DFT results

Formula; Space group; System; Functional; Mean atomic volume [Å^3/atom]; expt.
Ca3Mn4O8; R-3m; -; r2SCAN meta-GGA; 12.3; -
Ca3Mn2Na5Se10; C2/m; -; r2SCAN meta-GGA; 23.9; -
Be2N2Sr; I4/mcm; -; r²SCAN+rVV10; 11.7; volume 11.93 Å³/atom (diffraction)
vanadium dibromide; Fd-3m; -; r²SCAN+U+rVV10; 25.5; -
CsCoFeO4; R3; -; HSE06 hybrid DFT; 19.8; -
BrF5Os; P4/n; -; r2SCAN meta-GGA; 18.2; -
Br2N2V; Immm; -; r²SCAN+rVV10; 21.6; -
FeNiO5S; C2/c; -; r²SCAN+U; 11.3; -
(H3O)UO2(PO4); P21/c; -; r²SCAN+rVV10; 12.9; -
cesium nickel trichloride; Pm-3m; -; GGA-PBE; 24.3; CsNiCl3 (P63/mmc): volume 25.93 Å³/atom (100 K, diffraction)
Fe3Mg4O8; Immm; -; r²SCAN+U; 10.0; -
CuScSn; P63mc; nonmagnetic calculation; r2SCAN meta-GGA; 19.1; -